Mg$_2$OsRuO$_8$ in P2, #3; HSE06; largest local magnetic moment (spin contribution): 1.543 μ_B; enthalpy of mixing ΔH$_{mix}$ from the P2/c end members MgRuO$_4$ and MgOsO$_4$: -133.4 meV atom⁻¹
FeCuC5N6O in I4mm, -2.4% biaxial strain in the (001) plane; PBEsol+U+SOC; largest local magnetic moment (spin contribution): 0.694 μ_B; maximum on-site orbital magnetic moment (absolute value): 0.110 μ_B
La2CrMoO8 in C2; r²SCAN (remark: doubtful); largest local magnetic moment (spin contribution): 1.613 μ_B
NaEuS2 in R-3m; HSE12s; largest local magnetic moment (spin contribution): 5.941 μ_B
gadolinium vanadate in P4/nbm, #125, -2% uniaxial strain along [110]; optB86b-vdW+U+SOC; largest local magnetic moment (spin contribution): 6.801 μ_B; maximum on-site orbital magnetic moment (absolute value): 0.007 μ_B
CrSbF$_6$ in R-3, #148; AM05+U; largest local magnetic moment (spin contribution): 2.910 μ_B
FrOsF$_6$ in R-3m, #166, -1% biaxial strain in the (10-10) plane; r²SCAN; largest local magnetic moment (spin contribution): 1.674 μ_B; E(ε) − E(0): 0.388 meV atom⁻¹; half-trace of the in-plane stress tensor (compression negative): -0.295 GPa
Pb$_2$Mn$_2$S$_3$Te in Pm, #6; HISS (remark: not the ground state); largest local magnetic moment (spin contribution): 4.553 μ_B
rhombohedral bismuth ferrite, -2% biaxial strain in the (10-10) plane; GGA-PBEsol; largest local magnetic moment (spin contribution): 3.478 μ_B; E(ε) − E(0): 4.080 meV atom⁻¹; half-trace of the in-plane stress tensor (compression negative): -2.768 GPa [expt.: BiFeO3 (R3c): ordered moment = 3.9 μB (for Fe, give or take 0.2, including the spin that spreads onto neighbouring oxygen, at 5 K, by inelastic neutron scattering, on a single crystal)]
Ba$_4$ZnCuO$_6$ in C2/m, #12; PBEsol+SOC; largest local magnetic moment (spin contribution): 0.466 μ_B; maximum on-site orbital magnetic moment (absolute value): 0.021 μ_B
iron tetrafluoride in Cmmm, #65; r²SCAN+rVV10 (remark: not the ground state; doubtful: the result may have an error that comes from the set-up or the analysis); largest local magnetic moment (spin contribution): 3.190 μ_B
NaMoTl$_2$F$_6$ in Fm-3m, #225, +1% biaxial strain in the (111) plane; EV93; largest local magnetic moment (spin contribution): 2.608 μ_B
CsLiMnTe$_2$ in I-4m2, #119; GGA-PBEsol (remark: not the ground state); largest local magnetic moment (spin contribution): 4.339 μ_B
LiCrBr$_4$ in I-4, #82; r²SCAN; largest local magnetic moment (spin contribution): 2.956 μ_B
α-AuO$_2$F$_6$, at 1 GPa; SCAN+rVV10; largest local magnetic moment (spin contribution): 0.445 μ_B
MnTiF6 in Fm-3m; r²SCAN+SOC; largest local magnetic moment (spin contribution): 4.616 μ_B; maximum on-site orbital magnetic moment (absolute value): 0.001 μ_B
gallium ferrite in P6$_3$/mmc, #194; LDA (remark: not the ground state); largest local magnetic moment (spin contribution): 3.859 μ_B [expt.: FeGaO3 (Pc2_1n, Pna21): ordered moment = 4.5 μB (for Fe, Fe2 site)]
Na2AuCoO4 in Cm, +0.75% biaxial strain in the (100) plane; HSE12s; largest local magnetic moment (spin contribution): 1.846 μ_B; E(ε) − E(0): 0.505 meV atom⁻¹; half-trace of the in-plane stress tensor (compression negative): 0.755 GPa
L12 TiCo3 in Pm-3m, -2.4% biaxial strain in the (110) plane; LDA; largest local magnetic moment (spin contribution): 0.189 μ_B
La$_2$Mn$_2$O$_3$Te$_2$ in Immm, #71; WC; largest local magnetic moment (spin contribution): 3.933 μ_B
Rb2MnF4 in I4/mmm; AM05 (remark: not the ground state); largest local magnetic moment (spin contribution): 4.594 μ_B
RbIrF6 in R-3m; Hartree-Fock; largest local magnetic moment (spin contribution): 1.384 μ_B
MoN2F4 in P-1, at 4 GPa; vdW-DF2; largest local magnetic moment (spin contribution): 1.706 μ_B
TaIrCoAl in R3m, -3% biaxial strain in the (110) plane; r²SCAN+rVV10; largest local magnetic moment (spin contribution): 1.603 μ_B; E(ε) − E(0): 38.08 meV atom⁻¹; half-trace of the in-plane stress tensor (compression negative): -15.08 GPa